Q: What does HISS give for SnCsBr3 [I4/mcm, #140]?
A: The atomic volume is 39.1 A^3/atom.

Q: What does r²SCAN give for In3Rh2La3 [P-62m, #189]?
A: The atomic volume is 25.7 A^3/atom.

Q: What does SevenNet-0 (machine-learned potential) give for AlCs2H5 [P4/mmm, #123]?
A: The atomic volume is 21.0 A^3/atom.

Task: estimate the GGA-PBEsol result for Pb3Mg2BaS6 [C2/m, #12].
Answer: atomic volume 24.0 A^3/atom

Task: estimate the r²SCAN result for ordered Ta0.5Nb0.5Ni2Al3 [I4/mmm, #139].
Answer: atomic volume 13.3 A^3/atom

Task: estimate the r²SCAN result for ZnPdPtHf [I-4m2, #119].
Answer: atomic volume 15.9 A^3/atom

Task: estimate the PET-OMat-S (machine-learned potential) result for Ta2ZrC [Cmmm, #65] (-1% isotropic strain within the (001) plane).
Answer: atomic volume 16.2 A^3/atom

Task: estimate the GGA-PBEsol result for Al3ScMg2O8 [Cm, #8].
Answer: atomic volume 9.1 A^3/atom

Task: estimate the GGA-PBEsol result for Cs3TeO3F3 [R3, #146].
Answer: atomic volume 21.3 A^3/atom

Task: estimate the HISS result for YLaSbSe [P2/m, #10].
Answer: atomic volume 29.2 A^3/atom

Q: What does SOGGA11 give for CsCl-type RuSi?
A: The atomic volume is 12.6 A^3/atom.

Q: What does LDA give for Mg2Si [Fm-3m, #225]?
A: The atomic volume is 20.5 A^3/atom.
When it is measured, the volume is 21.22 Å³/atom (diffraction).

Task: estimate the MS-PBEl result for Ga3Rh2Ru [P4/mmm, #123].
Answer: atomic volume 13.5 A^3/atom

Task: estimate the GGA-PBEsol result for GaAlB2P4 [Amm2].
Answer: atomic volume 15.6 A^3/atom

Q: What does GAM give for AlCuPdIr [F-43m, #216] (uniaxial [110] strain of -1%)?
A: The atomic volume is 13.8 A^3/atom.

Task: estimate the HSE06 result for alpha-Hf (+1% isotropic strain within the (10-10) plane).
Answer: atomic volume 23.1 A^3/atom
Experiment gives unstrained Hf (P63/mmc) a volume of 22.38 Å³/atom (diffraction).

Task: estimate the r²SCAN result for KIrTe2 [P-3m1].
Answer: atomic volume 28.2 A^3/atom

Task: estimate the GGA-PBEsol result for Pd3AgTa6 [Amm2, #38].
Answer: atomic volume 16.6 A^3/atom

Task: estimate the GAM result for SnIn5Sb3Te [P1, #1].
Answer: atomic volume 39.6 A^3/atom

Q: What does r²SCAN give for Hg4STe3 [C2/m]?
A: The atomic volume is 26.6 A^3/atom.

Task: estimate the MS0 result for ordered Mg0.5Zn0.5S0.25Te0.75 [Pmm2, #25].
Answer: atomic volume 28.4 A^3/atom

Task: estimate the r²SCAN result for MgGeAs2 [I-42d, #122].
Answer: atomic volume 24.7 A^3/atom

Task: estimate the LDA result for GaNaSi [P6_3/mmc, #194].
Answer: atomic volume 21.4 A^3/atom

Task: estimate the HISS result for Hg3Zn2S4Te [R3m].
Answer: atomic volume 24.7 A^3/atom

Q: What does HSE06 give for CrVB2 [Amm2, #38] (under 2.5 GPa pressure)?
A: The atomic volume is 8.4 A^3/atom.

Task: estimate the r2SCAN+D4 result for AlBaSb2O8 [P-3m1, #164].
Answer: atomic volume 16.3 A^3/atom

Task: estimate the GGA-PBEsol result for Ag2HgSnS2Se2 [Fmm2] (-1.2% biaxial strain in the (001) plane).
Answer: atomic volume 25.4 A^3/atom

Task: estimate the LDA result for AgAlP2Se5S [P1].
Answer: atomic volume 22.0 A^3/atom

Q: What does r2SCAN+rVV10 give for SnPbSe2 [P4/nmm, #129]?
A: The atomic volume is 27.8 A^3/atom.

Q: What does HSEsol give for Mg2Pd3Sb [P-3m1] (+2.4% biaxial strain in the (0001) plane)?
A: The atomic volume is 16.6 A^3/atom.

Task: estimate the LAK result for SnSi7 [P-4m2].
Answer: atomic volume 22.1 A^3/atom

Q: What does r2SCAN+rVV10 give for ZnCuPd2 [P4mm, #99] (remark: doubtful: it relaxed to a cell whose proportions differ from the given one's by over 8%)?
A: The atomic volume is 13.4 A^3/atom.